Simulation summary

ScTe3 (P21/m), (001) surface by r²SCAN+D4 -> work function 5.2 eV
SrNiCu$_4$ (No. 65), (201) face, without spin polarization by r²SCAN -> work function 3.4 eV
HfTi$_2$B$_6$ (No. 166), (10-11) face by r²SCAN -> work function 3.6 eV
Rh3Cu2Al4 (I4/mmm), (107) surface by r²SCAN -> work function 4.8 eV
KIrTe$_3$ (No. 11), (100) face by r²SCAN+rVV10 -> work function 4.4 eV
Cu$_2$NiAl (No. 123), (111) face, without spin polarization by r²SCAN -> work function 4.9 eV
Ta3AlC (Cmcm), (011) surface by r²SCAN -> work function 4.2 eV
Hf$_3$TaWSi$_3$N (No. 162), (10-12) face by r²SCAN -> work function 3.7 eV
ZrSe (No. 109), (110) face by r²SCAN -> work function 3.1 eV
Zr$_4$BN (No. 74), (101) face by PBEsol -> work function 4.2 eV
TiIrGe (Pnma), (101) surface by r²SCAN -> work function 4.2 eV
Ti$_3$Pt$_2$Au$_2$C$_2$ (No. 166), (0001) face by r²SCAN -> work function 5.1 eV
ThScCu$_4$ (No. 216), (110) face by r²SCAN -> work function 3.9 eV
MoNiP (No. 189), (10-10) face, without spin polarization by r²SCAN -> work function 4.2 eV
CsMo$_3$Se$_3$ (No. 176), (10-10) face by r²SCAN+rVV10 -> work function 2.8 eV
Y$_5$Si$_3$ (No. 193), (10-12) face by r²SCAN -> work function 3.4 eV [experiment: Y5Si3 (P63/mcm): work function = 3.5 eV]